Calculated properties

1. Ge7Si3 (space group R3m): PBEsol E_f 0.01 eV per atom
2. Ti3Nb3Al2C4 (space group P3m1), under uniaxial strain of +1% in the [11-20] direction: PBEsol lattice parameter along the a axis 3.079 Å, lattice parameter c 18.59 Å, density 5.674 g cm⁻³, mean nearest-neighbour (NN) spacing 2.249 Å, minimum distance from C to its nearest neighbors 2.065 Å, largest C–ligand distance in the first coordination shell 2.205 Å
3. Fe2PdNi (space group P3m1): PBEsol magnetic moment 1.56 μ_B/atom
4. BaSrHf2O6 (space group P4/mmm): r2SCAN volume 14.3 Å^3/atom
5. klockmannite copper(II) selenide, +1% biaxial strain parallel to (0001): PBEsol lattice parameter along the a axis 4.000 Å, lattice parameter c 17.11 Å, density 5.989 g cm⁻³, mean nearest-neighbour (NN) spacing 2.366 Å, minimum distance from Cu to its nearest neighbors 2.309 Å, largest Cu–ligand distance in the first coordination shell 2.440 Å; vs experiment: unstrained CuSe (B18, P63/mmc): a = 3.976, c = 17.243 Å; unstrained CuSe (klockmannite, P63/mmc): density = 6.122 g/cm³ (298 K, X-ray density)
6. cadmium telluride (CdTe): GLLB-SC CBM effective mass 0.09 m_0; vs experiment: electron mass = 0.096 m_e
7. MoGeSi (space group Cmcm), +2% biaxial strain parallel to (010): PBE strain-induced change in total energy 14.04 meV/atom, mean in-plane stress σ∥ (positive = tensile) 7.651 GPa
8. Mg2HfZrO6 (space group P4/mmm): LDA (remark: doubtful: it includes the strain energy of another functional's geometry) E_f -2.99 eV per atom
9. C36 TiCo2 (space group P63/mmc), +2% strain along the [0001] axis, no transverse cell relaxation: SevenNet-l3i5 (machine-learned potential) strain-induced change in total energy 4.029 meV/atom, tension-positive uniaxial stress 5.177 GPa
10. Rb2PbCl6 (space group Fm-3m): GW (G0W0@PBE) calculated min. direct gap 2.871 eV
11. TiSi2NbC4 (space group P3m1), -2.4% biaxial strain in the (0001) plane: PET-OMAD-S (machine-learned potential) strain-induced change in total energy 15.96 meV/atom, mean in-plane stress σ∥ (positive = tensile) -9.088 GPa
12. NiPb2 (space group Pnnm): revPBE lowest ω_opt(Γ) (< 0 if imaginary) 37.97 1/cm
13. L10 NiPt (space group P4/mmm): MACE-MPA-0 (machine-learned potential) lowest ω_opt(Γ) (< 0 if imaginary) 162.3 1/cm
14. TiMoC2 (space group R-3m), under an applied pressure of 9 GPa: PBE density of states N(E) averaged over approximately EF ± 0.2 eV 0.328 states/eV per atom, average Fermi velocity 5.291 10⁵ m/s
15. 4H-tin disulfide: PBE+D3(BJ) E_f -0.53 eV per atom; vs experiment: SnS2 (hexagonal, P-3m1): formation enthalpy = -153.6 kJ/mol (298.15 K)
16. HgInGaTe4 (space group Ama2): optB88-vdW E_f -0.29 eV per atom
17. AlN (space group Fm-3m): PET-MAD-S 1.6 (machine-learned potential) volume 8.2 Å^3/atom; vs experiment: AlN (P63mc): volume = 10.43 Å³/atom (diffraction)
18. willemite-II silicon nitride, under an applied pressure of 12 GPa: PBEsol lattice parameter along the a axis 6.365 Å, density 3.613 g cm⁻³, mean nearest-neighbour (NN) spacing 1.725 Å, minimum distance from N to its nearest neighbors 1.725 Å, largest N–ligand distance in the first coordination shell 1.725 Å, volume change -4.188 %; vs experiment: Si3N4 (β, P63/m) at ambient pressure: density = 3.2 g/cm³ (whisker)
19. lead metastannate (PbSnO3) (space group P4/mbm): vdW-DF-cx volume 13.9 Å^3/atom; vs experiment: PbSnO3 (Fd-3m): volume = 15.39 Å³/atom (diffraction)
20. TiW (space group Cmmm), under uniaxial strain of +3% in the [010] direction: PBE (remark: without LO-TO splitting) maximum zone-center phonon frequency (no LO-TO splitting) 226 1/cm
21. MnFe3Ni4 (space group I4/mmm), under uniaxial strain of +1% in the [001] direction: PBE lattice parameter along the a axis 5.055 Å, lattice parameter c 7.181 Å, density 8.277 g cm⁻³, mean nearest-neighbour (NN) spacing 2.527 Å, minimum distance from Mn to its nearest neighbors 2.527 Å, largest Mn–ligand distance in the first coordination shell 2.533 Å
22. bismuth monoiodide (BiI) (space group P63/mmc): PW91 density of states N(E) averaged over approximately EF ± 0.2 eV 1.033 states/eV per atom, average Fermi velocity 4.759 10⁵ m/s
23. AlGa2N3 (space group Imm2), +0.5% biaxial strain in the (001) plane: PBEsol strain-induced change in total energy 0.427 meV/atom, mean in-plane stress σ∥ (positive = tensile) 1.287 GPa
24. gallium arsenide (GaAs), -2% biaxial strain parallel to (001): LDA volume 21.6 Å^3/atom; vs experiment: unstrained GaAs (F-43m): volume = 22.59 Å³/atom (diffraction)